{"formula": "ScAlO3 (scandium orthoaluminate)", "sg": "#148", "case": "neutral Al vacancy (V_{Al}), 40-atom cell", "xc": "LDA", "theoretical widest band gap in the vicinity of the Fermi level [eV]": 4.122, "theoretical energy separation between the highest filled and lowest empty states [eV]": 0.000}
{"formula": "RbNaH2O2", "sg": "#6", "case": "under +1% of biaxial strain in the (001) plane (on the ordered crystal's own axes)", "xc": "r2SCAN+rVV10", "theoretical widest band gap in the vicinity of the Fermi level [eV]": 2.891, "theoretical energy separation between the highest filled and lowest empty states [eV]": 2.891}
{"formula": "W3MoS8", "sg": "Pmm2", "xc": "PBE+D3(BJ)", "theoretical widest band gap in the vicinity of the Fermi level [eV]": 0.806, "theoretical energy separation between the highest filled and lowest empty states [eV]": 0.806, "expt.": "Mo0.25W0.75S2 (alloy, P63/mmc): optical gap 1.9 eV (1 layer, reflectance contrast at room temperature)"}
{"formula": "ZnSnP2 (zinc tin diphosphide)", "sg": "#115", "xc": "r2SCAN+D3(BJ)", "theoretical widest band gap in the vicinity of the Fermi level [eV]": 0.898, "theoretical energy separation between the highest filled and lowest empty states [eV]": 0.898, "expt.": "ZnSnP2 (chalcopyrite, I-42d): band gap 1.66 eV (at Γ)"}
{"formula": "Ga3Al3P2As4", "sg": "#156", "case": "In-on-Ga substitution (In_{Ga}) (site 1 of 3), 1 in 9", "xc": "HSE06@PBE", "theoretical widest band gap in the vicinity of the Fermi level [eV]": 1.673, "theoretical energy separation between the highest filled and lowest empty states [eV]": 1.673}
{"formula": "Si2N2O", "sg": "Cmc21", "xc": "PBE+D3(BJ)", "theoretical widest band gap in the vicinity of the Fermi level [eV]": 5.171, "theoretical energy separation between the highest filled and lowest empty states [eV]": 5.171}
{"formula": "Al4PAs2Sb", "sg": "#25", "xc": "HSE06@PBE", "theoretical widest band gap in the vicinity of the Fermi level [eV]": 1.290, "theoretical energy separation between the highest filled and lowest empty states [eV]": 1.290}
{"formula": "cubic perovskite caesium cadmium fluoride", "sg": "#221", "case": "Ag-on-Cd substitution (Ag_{Cd}), 1 in 7", "xc": "LDA", "theoretical widest band gap in the vicinity of the Fermi level [eV]": 2.144, "theoretical energy separation between the highest filled and lowest empty states [eV]": 0.000}
{"formula": "MgZn3O4", "sg": "#156", "case": "Cu-on-Mg substitution (Cu_{Mg}), 1 in 4", "xc": "PBEsol", "theoretical widest band gap in the vicinity of the Fermi level [eV]": 0.544, "theoretical energy separation between the highest filled and lowest empty states [eV]": 0.000, "expt.": "MgZn3O4 (alloy, P63mc): band gap 3.83 eV (film, optical absorption)"}
{"formula": "Mg4Zn3O7", "sg": "#160", "xc": "r2SCAN", "theoretical widest band gap in the vicinity of the Fermi level [eV]": 2.816, "theoretical energy separation between the highest filled and lowest empty states [eV]": 2.816}
{"formula": "ZrGeO4", "sg": "Cmmm", "xc": "HSE06@PBE", "theoretical widest band gap in the vicinity of the Fermi level [eV]": 3.225, "theoretical energy separation between the highest filled and lowest empty states [eV]": 3.225}
{"formula": "Sc2InGaO6", "sg": "R3", "case": "neutral Cu interstitial, 40-atom cell", "xc": "LDA", "theoretical widest band gap in the vicinity of the Fermi level [eV]": 2.265, "theoretical energy separation between the highest filled and lowest empty states [eV]": 0.000}